Computed values

crystal	symmetry	functional	result	measured
TlAcSnCl6	P3, trigonal	hybrid DFT (HSE06)	computed minimum direct energy gap 4.11 eV	-
β-germanium(IV) nitride	P6_3/m, hexagonal	hybrid DFT (HSE06)	computed minimum direct energy gap 3.70 eV	-
LiMgF3	P2_1/c, monoclinic	DFT-PBEsol	computed minimum direct energy gap 7.40 eV	-
rock salt yttrium mononitride	-	hybrid DFT (HSE06)	computed minimum direct energy gap 1.54 eV	smallest direct gap = 1.45 eV (powder, optical absorption edge)
Mg2NCl	R-3m	hybrid DFT (HSE06)	computed minimum direct energy gap 3.71 eV	-
NiF4	I41md	r2SCAN+U	computed minimum direct energy gap 1.02 eV	-
Ba2NiTiO5	Pmmm, orthorhombic	hybrid DFT (HSE06)	computed minimum direct energy gap 2.67 eV	-
Cs2Cd(SeO3)2	R-3m, rhombohedral	hybrid DFT (HSE06)	computed minimum direct energy gap 5.52 eV	-
Ca5O(O2)4	R-3m, rhombohedral	hybrid DFT (HSE06)	computed minimum direct energy gap 4.60 eV; ρ 2.95 g/cc; decomposition energy ΔE_d (compound minus competing phases) 108 meV/atom	-
thortveitite-type scandium pyrosilicate	-	hybrid DFT (HSE06)	computed minimum direct energy gap 6.58 eV	-
Ba2HgO3	P-6m2, hexagonal	hybrid DFT (HSE06)	computed minimum direct energy gap 3.45 eV	-
BSeF	Amm2	DFT-PBE	computed minimum direct energy gap 2.67 eV	-